Within r²SCAN+D3(BJ), a neutral N vacancy (next to 6 Sc) in Sc3In2GaN6 (space group P-3m1) (36-atom cell, from the pure elements) is found to have a defect formation energy of 4.44 eV.

Within MACE-MPA-0 (machine-learned potential), the Be(Al) defect in copper(II) aluminate (space group I4_1/amd) (1 in 8) is found to have a substitution energy of 3.31 eV.

Within PET-OMat-S (machine-learned potential), La3Fe2N3P2(100) (space group I4/mmm) (7.5 Å film) is found to have a surface energy of 1.49 J/m².

The neutral v(Hf) defect in MgHf4N5 (space group I4/m) (30-atom cell, from the pure elements) was studied in r²SCAN, where its defect formation energy equals 2.46 eV.

Within HSE06+D3, Sb2SeTe2 (space group P-1) is found to have a volume of 30.5 Å³ per atom. Experiment gives Sb2SeTe2 (R-3m) a volume of 30.32 Å³/atom (302 K, diffraction).

Within r²SCAN+SOC, the Sn(Ga) defect in Pt2Ga2Al (space group P-3m1) (1 in 18) is found to have a density of states within about 0.4 eV of the Fermi level of 0.181 states/eV per atom.

Within HSE06, the O(N) defect in MgCoNi2N (space group P2/m) (1 in 6) (remark: doubtful: it includes the strain energy of another functional's geometry) is found to have a substitution energy of -0.76 eV.

Within HSE06, the neutral v(Ga) defect (site 2 of 3) in In2Ga3AlSb6 (space group Pm) (24-atom cell, from the pure elements) (remark: doubtful: it includes the strain energy of another functional's geometry) is found to have a defect formation energy of 3.04 eV.

Ti6Ga2N (space group P4/mmm) was studied in HISS, where its density of states within about 0.4 eV of the Fermi level equals 0.658 states/eV per atom.

Within PBEsol, the Re(Ag) defect in tetragonal AISe (1 in 10) (remark: doubtful) is found to have a substitution energy of 3.56 eV.

Within HSE06, the neutral H(i) defect in Pt5Al (space group P-62m) (36-atom cell) is found to have a density of states within about 0.4 eV of the Fermi level of 0.645 states/eV per atom.

Within HSE06, the neutral v(Ra) defect in RaThN2 (space group P6_3/mmc) (32-atom cell) is found to have a calculated widest gap near the Fermi level of 1.011 eV, a calculated gap between filled and empty levels of 0.000 eV, a net spin moment of the cell of 2 μB and a largest spin moment on one atom of 0.133 μB.

The neutral v(Pt) defect in SnPtSe4 (space group P-3m1) (48-atom cell, from the pure elements) was studied in HSE06+D3(BJ) (remark: doubtful: it includes the strain energy of another functional's geometry), where its defect formation energy equals 3.74 eV.

Within PBEsol, the neutral v(Pd) defect (site 2 of 5) in Pd14InSb (space group P4/mmm) (32-atom cell, from the pure elements) is found to have a defect formation energy of 1.46 eV.

A neutral Pd-on-Ir antisite (4-fold site) in Y2Ir3PdGa4 (space group P-4m2) (30-atom cell) was studied in PBEsol, where its density of states within about 0.4 eV of the Fermi level equals 0.567 states/eV per atom.

Within HSE06, a neutral Al vacancy (site 1 of 3) in Ti2PdAl8 (space group P4/mmm) (44-atom cell, from the pure elements) (remark: doubtful: it includes the strain energy of another functional's geometry) is found to have a defect formation energy of 1.28 eV.